When CuS (space group No. 164) is calculated with r²SCAN, the volume is 16.8 Å³/atom. As measured, CuS (P63/mmc) has a volume of 16.97 Å³/atom (diffraction).
We ran r²SCAN on Pb2SiO4 (space group Imm2) and found that its volume is 20.1 Å³/atom. Experimentally, Pb2SiO4 (C2) has a volume of 16.01 Å³/atom (diffraction).
When TaSeS (space group No. 186) is calculated with PBEsol, the volume is 19.8 Å³/atom.
When Y3ThCoC3 (space group No. 44) is calculated with r²SCAN, the volume is 18.5 Å³/atom.
We ran r2SCAN+U on NaCo2AuO4 (space group P-3m1) and found that its volume is 10.1 Å³/atom.
When V4MoO13 (space group No. 6) (spin polarization neglected) is calculated with r²SCAN, the volume is 13.1 Å³/atom.
We ran r²SCAN on NaLaPd4 (space group F-43m) and found that its volume is 18.9 Å³/atom.
When LaPt2Al2 (space group No. 139) is calculated with r²SCAN, the volume is 19.7 Å³/atom.
We ran r²SCAN on LaBeBO4 (space group No. 82) and found that its volume is 10.8 Å³/atom.
When antiperovskite La3SnC is calculated with r2SCAN+rVV10, the volume is 28.1 Å³/atom.
When Ta3SbS6 (space group No. 8) is calculated with r²SCAN, the volume is 20.4 Å³/atom.
When Mg2TeO4F2 (space group No. 12) is calculated with r²SCAN, the volume is 11.7 Å³/atom.
When NbS2Cl2 (space group C2/m) is calculated with r2SCAN+D4, the volume is 22.0 Å³/atom. In the lab, NbS2Cl2 (C2/m) shows a volume of 21.75 Å³/atom (diffraction).
We ran r2SCAN+rVV10 on CsAs4O6Cl (space group No. 191) and found that its volume is 18.8 Å³/atom.
We ran r²SCAN on Mg5Pd8Pt11 (space group No. 123) and found that its volume is 15.2 Å³/atom.
When NbSeCl (space group P63mc) is calculated with optB86b-vdW, the volume is 20.9 Å³/atom.
We ran r2SCAN+rVV10 on Pd2Tl6S3 (space group No. 157) and found that its volume is 24.6 Å³/atom.
When Hg(SCN)2 (space group C2/m) is calculated with r2SCAN+rVV10, the volume is 19.1 Å³/atom. Experiment gives it a volume of 20.12 Å³/atom (diffraction).
When RbHClF (space group No. 8) is calculated with r²SCAN, the volume is 23.5 Å³/atom.
When KCd4As3 (space group R-3m) is calculated with r²SCAN, the volume is 26.4 Å³/atom. In the lab, it shows a volume of 25.91 Å³/atom (200 K, diffraction).
When CaGa2 (space group P63/mmc) is calculated with r²SCAN, the volume is 21.0 Å³/atom.
We ran r2SCAN+rVV10 on Sr(N3)2 (space group No. 12) and found that its volume is 14.9 Å³/atom.
When ThTi2O6 (space group P-31m) is calculated with r2SCAN+rVV10, the volume is 12.5 Å³/atom. Experimentally, ThTi2O6 (C2/m) has a volume of 12.86 Å³/atom (diffraction).
We ran r²SCAN on MgBe2N2 (space group No. 164) and found that its volume is 7.6 Å³/atom. When it is measured, the volume is 7.70 Å³/atom (diffraction).